Computed values

GFN1-xTB (tight binding) predicts that WMoSSe₃ in #156 (m/n superlattice, m = 1, n = 1) has an electron effective mass m* of 0.93 m_e.
HSE03 predicts that an isolated sheet of MoS₂ (two monolayers stacked with a 180° twist, sulfur above sulfur) has an EA of 4.03 eV.
SevenNet-0 (machine-learned potential) gives NiFeB₂ in #31 a formation energy of -0.33 eV/atom.
DFT-PBE predicts that Mg2Zn2SSe2Te in Fmm2 (1 + 1 superlattice) has an average bond length from Mg to its 4 closest atoms of 2.603 angstrom.
rev-vdW-DF2 gives an isolated sheet of WSeTe (two monolayers stacked with a 180° twist, tellurium above tungsten) (remark: doubtful) an EA of 4.69 eV.
In experiments on PbCsBr3 (Pm-3m), the volume is 40.45 Å³/atom (diffraction). PET-OMAD-S (machine-learned potential) gives alpha-PbCsBr₃ an atomic volume of 40.5 Å³/atom.
PET-OMAD-S (machine-learned potential) predicts that ordered AlSb₀.₅As₀.₅ in #115 (m/n superlattice, m = 3, n = 3) has a formation energy of -0.25 eV/atom.
r²SCAN+rVV10 gives BaCaNCl in R3m an atomic volume of 22.5 Å³/atom.
RPBE gives Ta2SnPbS4 in P-6m2 (2 + 2 superlattice) (remark: doubtful: it includes the strain energy of another functional's geometry) a formation energy of -0.74 eV/atom.
Experiment gives Ag2Se (P212121) a formation enthalpy of -38 kJ/mol (298 K). DFT-PBEsol predicts that Ag2Se in Fm-3m has a formation energy of 0.01 eV/atom.
PBE+D3(BJ) predicts that VGeSe₄ in #164 (m/n superlattice, m = 1, n = 1) has a net spin moment of 0.16 μB per atom.
LAK gives In2Ga2P2BiSb in P3m1 (1 + 1 superlattice) a density of states N(E) averaged over approximately E_F ± 0.4 eV of 0.186 states/eV per atom.
revPBE predicts that BeFeNiSi in F-43m has a density of states N(E) averaged over approximately E_F ± 0.4 eV of 0.454 states/eV per atom.
PBE0@PBE gives Ga₃P₂As in #8 a calculated energy gap of 2.43 eV.
DFT-PBE predicts that Sc₄GaYN₆ in #13 (m/n superlattice, m = 2, n = 2) has a formation energy of -1.51 eV/atom.
rev-vdW-DF2 gives MoWSe₂Te₂ in #156 a hole eff. mass (directional harmonic avg.) of 1.114 m_e.